First-principles data

Q: What does r2SCAN meta-GGA give for YHf2Ir3 intermetallic (P4/mmm)?
A: The volume per atom is 18.4 Å³ per atom.

In experiments on CaTa2O6 (Pnma), the volume is 12.41 Å³/atom (diffraction).
Q: What does DFT (PBE) give for CaTa2O6 (calcium metatantalate) (C2/m) (spin-restricted)?
A: The volume per atom is 14.2 Å³ per atom.

Q: What does HSEsol give for Rb2CuInBr6 (rubidium copper indium bromide) (R3)?
A: The volume per atom is 32.0 Å³ per atom.

Q: What does r2SCAN meta-GGA give for Mg5CdPb3 intermetallic (P3m1)?
A: The volume per atom is 26.9 Å³ per atom.

Task: estimate the r2SCAN+U result for CaLuFeO4 (calcium lutetium iron oxide) (P4/nmm).
Answer: volume per atom 12.1 Å³ per atom

Q: What does r2SCAN meta-GGA give for EuCdSi (europium cadmium silicide) (P63mc)?
A: The volume per atom is 23.9 Å³ per atom.

Q: What does r2SCAN+U+rVV10 give for Rb2LiWCl6 (rubidium lithium tungsten chloride) (P4/mmm)?
A: The volume per atom is 25.8 Å³ per atom.

Q: What does r2SCAN meta-GGA give for Cs2Zr(PO4)2 (P-3m1)?
A: The volume per atom is 18.8 Å³ per atom.

Task: estimate the r2SCAN meta-GGA result for K3Sc2Sb3 (potassium scandium antimonide) (C2/m).
Answer: volume per atom 33.4 Å³ per atom

Q: What does DFT (PBE) give for Sb4Si3O12 (P-43m)?
A: The volume per atom is 25.5 Å³ per atom.

As measured, Cs4CdNi3F12 (R-3m) has a volume of 16.70 Å³/atom (diffraction).
Task: estimate the r2SCAN+U result for Cs4CdNi3F12 (R-3m).
Answer: volume per atom 16.7 Å³ per atom

Q: What does r2SCAN meta-GGA give for Ag2PdCl5 (silver palladium chloride) (P-1)?
A: The volume per atom is 22.9 Å³ per atom.

Q: What does r2SCAN meta-GGA give for ordered Mg0.5Hg0.5F2 (Cmmm)?
A: The volume per atom is 13.7 Å³ per atom.

Task: estimate the r2SCAN+U result for Ac2FeCrO6 (actinium iron chromium oxide) (R-3).
Answer: volume per atom 12.5 Å³ per atom

Q: What does r2SCAN meta-GGA give for Nb4Co7Ga2Ge2 (niobium cobalt gallium germanide) (P-421m)?
A: The volume per atom is 13.4 Å³ per atom.

Task: estimate the r2SCAN meta-GGA result for KMn2As2 (potassium manganese arsenide) (I4/mmm).
Answer: volume per atom 22.7 Å³ per atom

Task: estimate the r2SCAN meta-GGA result for Li3SBr (R3c).
Answer: volume per atom 19.1 Å³ per atom

Task: estimate the r2SCAN meta-GGA result for LiV2CrH6 (C2/m) (no spin).
Answer: volume per atom 6.8 Å³ per atom

Q: What does optB86b-vdW give for Tl2Ca(CO3)2 (R-3m)?
A: The volume per atom is 14.8 Å³ per atom.

Q: What does HSEsol give for SiPN (Pm)?
A: The volume per atom is 13.9 Å³ per atom.

Q: What does DFT (PBE) give for Fe3Sn2F13 (iron tin fluoride) (C2)?
A: The volume per atom is 15.2 Å³ per atom.

Q: What does DFT (PBE) give for TiTaOs2 intermetallic (P4/mmm)?
A: The volume per atom is 15.5 Å³ per atom.

Q: What does r2SCAN meta-GGA give for TiSi5O12 (I-4)?
A: The volume per atom is 19.8 Å³ per atom.

Task: estimate the r2SCAN meta-GGA result for Ba2Rh3PtP4 (barium rhodium platinum phosphide) (C222).
Answer: volume per atom 20.1 Å³ per atom

Q: What does r2SCAN+U give for Na3CuFe2O6 (C2/m)?
A: The volume per atom is 10.4 Å³ per atom.

Task: estimate the r2SCAN meta-GGA result for Ti2MoB6 (R-3m).
Answer: volume per atom 8.5 Å³ per atom

Q: What does r2SCAN+rVV10 give for CoSiTe3 (R-3)?
A: The volume per atom is 25.4 Å³ per atom.

Experimentally, K2CO3 (P21/c) has a volume of 15.66 Å³/atom (diffraction).
Task: estimate the r2SCAN meta-GGA result for alpha-potassium carbonate.
Answer: volume per atom 16.2 Å³ per atom

Task: estimate the r2SCAN meta-GGA result for CeIrSi2 (cerium iridium silicide) (Cmcm).
Answer: volume per atom 18.6 Å³ per atom

Task: estimate the r2SCAN+rVV10 result for PdGeSe (F-43m).
Answer: volume per atom 19.3 Å³ per atom

Q: What does r2SCAN meta-GGA give for ordered Ta0.5Nb0.5Re (Fm-3m) (spin-restricted)?
A: The volume per atom is 16.2 Å³ per atom.

Task: estimate the r2SCANh result for Li3ZnAlS4 (Pna21).
Answer: volume per atom 18.2 Å³ per atom